Computed values

[PBE] SnMn3 (space group P6_3/mmc, hexagonal) (remark: in its own antiferromagnetic order): net magnetization = 0.00 μ_B/atom
[PET-MAD (a learned potential that was trained on r2SCAN), at its own relaxed structure and not DFT's] Re2O7 (space group P212121): formation energy per atom = -1.63 eV per atom [experiment: formation enthalpy = -297.5 kcal/mol, or -1.433 eV/atom (298 K)]
[vdW-DF3-opt2] rock-salt NbC (space group Fm-3m): net magnetization = 0.00 μ_B/atom
[r²SCAN] In2Zn2S5 (space group R3m, rhombohedral): formation energy per atom = -0.79 eV per atom
[HSE06] CaZnOS (space group P63mc): mean atomic volume = 17.5 A^3/atom
[PBE0] iodine(I) chloride (space group P2_1/c, monoclinic) (remark: it relaxed far from the starting structure): cell length a = 13.282 Å, b-axis length = 5.028 Å, c-axis lattice parameter = 11.838 Å, β = 112.65 °
[r2SCAN0] Cs2Ba3P4O14 (space group P2_12_12_1, orthorhombic): formation energy per atom = -2.90 eV per atom
[LAK] huntite-type gadolinium ferroborate: bulk elastic modulus = 171 GPa
[r²SCAN] orthorhombic perovskite OsNaO3: cell length a = 5.378 Å, b-axis length = 7.558 Å, c-axis lattice parameter = 5.309 Å [experiment: a = 5.384, b = 7.58, c = 5.328 Å (synchrotron powder XRD, on the paper's own axes)]
[evGW0] Sn2ZnSr2OS6 (space group P-42_1m, tetragonal), using the r²SCAN-relaxed structure: calculated smallest direct band-gap energy E_g,dir = 4.02 eV [experiment: band gap = 3.52 eV]
[r2SCAN+D3] AlB2-type zirconium boride (space group P6/mmm, hexagonal): cell length a = 3.156 Å, c-axis lattice parameter = 3.534 Å [experiment: a = 3.17, c = 3.532 Å (polycrystal, X-ray diffraction)]
[r2SCANh] In5CoCe (space group P4/mmm, tetragonal): cell length a = 4.674 Å, c-axis lattice parameter = 7.502 Å [experiment: a = 4.613, c = 7.551 Å (tetragonal)]